Crystal  Symmetry  Case  Functional  Remark  Result  experiment
Hf3Zr3SiC2N3  Cm  +0.8% biaxial strain in the (001) plane  PBEsol  -  a 5.836 Å; b 10.09 Å; length of lattice vector c 5.725 Å; theoretical density 9.469 g/cc; mean nearest-neighbour (NN) spacing 2.250 Å; smallest first-neighbour distance of carbon 2.299 Å  -
Sc4GaN5  No. 166  on the lattice of Sc4InN5  PBE0  -  computed smallest direct gap 3.212 eV  -
AgNiGe2O6  No. 15  -  r2SCAN  -  computed band gap on the k-point mesh, which may exceed the true gap (0 if below 0.1 eV) 0.00 eV  -
copper gallium selenide  No. 123  -  PBE  -  formation enthalpy -0.25 eV per atom  CuGaSe2 (I-42d): formation enthalpy -316.6 kJ/mol
lithium chromium oxide  No. 12  -  rigid-ion Morse (force field)  doubtful: it relaxed to a cell whose proportions differ from the given one's by over 8%  atomic volume 8.8 Å3/atom  LiCrO2 (R-3m): volume 8.76 Å³/atom (diffraction)
stannite Cu2HgGeS4  -  +1.5% biaxial strain in the (001) plane  SevenNet-0+D3(BJ) (machine-learned potential)  -  lowest ω_opt(Γ) (< 0 if imaginary) 41.60 cm⁻¹  -
gallium(III) phosphide  No. 166  -0.5% biaxial strain in the (11-20) plane  PBEsol  without LO-TO splitting  top zone-centre optical mode 464 cm⁻¹  unstrained GaP (zinc blende, F-43m): highest zone-centre phonon 367 cm⁻¹ (Raman spectroscopy)
LaYCu2Sb4  No. 99  +2.4% uniaxial strain along [100]  LDA  -  near-Fermi-level density of states (DOS, window half-width ≈ 0.2 eV) 0.331 states/eV per atom; energy relative to the unstrained structure 3.528 meV per atom; uniaxial tensile stress (negative in compression) 1.966 GPa  -